Simulation summary

Compound, Symmetry, System, Functional, Remark, Result, observed
VSnMnO₆, "Pbcn, orthorhombic", -, r²SCAN+U+rVV10, the magnetic order is undecided, magnetic moment per atom 0.4 μ_B/atom, -
V₅Si₃, "C2/m, monoclinic", nonmagnetic calculation, r2SCAN meta-GGA, -, ρ_calc 5.42 g/cm3; crystal binding energy relative to isolated atoms 5.24 eV atom⁻¹; electronic DOS g(E_F) 0.547 per eV per atom, V5Si3 (I4/mcm): density = 5.27 g/cm³ (specific gravity)
N₂H₈Rb₃Al₄TaF₂₂, "P1, triclinic", start: HSE06, GW (G0W0 from HSE06), -, computed E_gap 10.3 eV, -
Os₅Ta₂ScB₂, "P4/mbm, tetragonal", -, r2SCAN meta-GGA, -, E_form -0.4 eV atom⁻¹, -
Bi₂Rh₃La₂, "I2₁3, cubic", -, r²SCAN+DMFT at 600 K with a fixed double counting, -, "proportion of states on the magnetic ions at the poorer edge of the DMFT band gap, defined as 0 if the gap is absent or set by a broad band 0.00 %", -
AlAuMn₂, "Fm3̄m, cubic", -, r2SCAN meta-GGA, -, maximum local magnetic moment 3.88 μB; μ_0M 0.00 T; absolute spin polarisation at the Fermi level 0.00 %; energy by which FM order is favored over the best competing order -36 meV per magnetic atom, -
anti-K2NiF4-type Ba₄Sb₂O, -, -, r2SCAN meta-GGA, -, atomic volume 36 A^3/atom, volume = 33.55 Å³/atom (diffraction)
V₂ZrH, "C2, monoclinic", -, r2SCAN meta-GGA, -, bulk modulus B_0 125 GPa, -
Li2Co2Rh2Ga5, Cmcm, -, DFT (PBEsol), -, E_form -0.4 eV atom⁻¹, -
RhSCl, "R3̄m, rhombohedral", -, r2SCAN meta-GGA, -, ρ_calc 4.78 g/cm3; decomposition energy (negative if stable) -30 meV/atom; crystal binding energy relative to isolated atoms 4.00 eV atom⁻¹, -
ZnSiO₃, "Fmmm, orthorhombic", -, r2SCAN meta-GGA, -, ρ_calc 2.97 g/cm3; decomposition energy (negative if stable) 182 meV/atom; crystal binding energy relative to isolated atoms 5.24 eV atom⁻¹, "ZnSiO3 (ilmenite, R-3): density = 5.253 g/cm³ (X-ray density, powder X-ray diffraction)"
WB5, Pmmn, no spin, r2SCAN meta-GGA, -, E_form -0.2 eV atom⁻¹, -
LiBH₄, "P4̄2₁m, tetragonal", -, r2SCAN meta-GGA, -, atomic volume 9 A^3/atom, -
Mo₃AlN₅, "P4/nmm, tetragonal", -, r2SCAN meta-GGA, -, magnetic moment per atom 0.0 μ_B/atom, -
MgBeSi2N4, I-4, -, r²SCAN+rVV10, -, atomic volume 9 A^3/atom, -
HfN, R-3m, (01-12) surface, DFT (PBEsol), -, work function Φ 3.4 eV, HfN (Fm-3m): work function = 3.7 eV